DFT results

1. B6K [Pm-3m]: DFT (LDA) formation energy per atom -0.02 eV per atom
2. NaCl-type TeYb: PBE0 formation energy per atom -1.83 eV per atom
3. C15 Laves phase CeIr2: DFT-r2SCAN formation energy per atom -0.82 eV per atom
4. rock salt PbSe [Fm-3m]: HSEsol formation energy per atom -0.60 eV per atom; vs experiment: formation enthalpy = -102.9 kJ/mol, or -0.5332 eV/atom (298 K)
5. Li2EuGeS4 [I-42m]: LAK formation energy per atom -1.41 eV per atom
6. Sr3Cu2Sc2O5S2 [I4/mmm]: vdW-DF2 formation energy per atom -2.68 eV per atom
7. tetragonal BaC2 [I4/mmm]: PBE+D3 formation energy per atom 0.08 eV per atom; vs experiment: formation enthalpy = -74.9 kJ/mol (298.15 K)
8. tetragonal FeTe [P4/nmm]: DFT-PBE formation energy per atom -0.07 eV per atom
9. Al3Pt2 [P-3m1]: r2SCAN+D3 formation energy per atom -1.07 eV per atom; vs experiment: formation enthalpy = -475 kJ/mol (quoted from the de Boer and Pretorius compilations)
10. EuGe2-type Ge2Sr: RPBE formation energy per atom -0.46 eV per atom
11. KP3Si2 [C2/c]: LAK formation energy per atom -0.45 eV per atom
12. Tl6SeI4 [P4/mnc]: DFT-PBE formation energy per atom -0.60 eV per atom; vs experiment: formation enthalpy = -609.7 kJ/mol (298 K, EMF)
13. NiO4W [P2/c]: revTPSS formation energy per atom -1.65 eV per atom; vs experiment: formation enthalpy = -270.9 kcal/mol, or -1.958 eV/atom (298 K)
14. orthorhombic perovskite InLaO3: rev-vdW-DF2 formation energy per atom -2.67 eV per atom
15. alpha-La2S3: MS2 formation energy per atom -2.37 eV per atom; vs experiment: formation enthalpy = -1287 kJ/mol (orthorhombic)
16. monoclinic NaSbS2 [C2/c]: HSE06+D3 formation energy per atom -0.80 eV per atom
17. Nb5Si3 [I4/mcm]: MACE-MPA-0 (a learned potential that was trained on PBE), at its own relaxed structure and not DFT's formation energy per atom -0.70 eV per atom; vs experiment: formation enthalpy = -485.3 kJ/mol (298 K)
18. Ag5IO6 [R-3c]: optB86b-vdW formation energy per atom -0.25 eV per atom
19. Al11NaO17 [P63/mmc]: PBE0 formation energy per atom -3.10 eV per atom
20. tetragonal CaO4W: HSEsol formation energy per atom -2.72 eV per atom; vs experiment: formation enthalpy = -1645 kJ/mol, or -2.842 eV/atom (298 K, Barin's thermochemical tables)
21. EuGe3Ir [I4mm]: revPBE formation energy per atom -0.58 eV per atom
22. IIn [Cmcm]: DFT-PBE formation energy per atom -0.48 eV per atom; vs experiment: formation enthalpy = -116.4 kJ/mol, or -0.6032 eV/atom (298 K)
23. Cl3V [R-3]: r2SCAN+U+rVV10 formation energy per atom -1.50 eV per atom; vs experiment: formation enthalpy = -573 kJ/mol (298 K)
24. 3R-Cl2Zr [R3m]: r2SCAN0 formation energy per atom -2.01 eV per atom; vs experiment: Cl2Zr (phase not stated): formation enthalpy = -120 kcal/mol (single crystal, 298.15 K)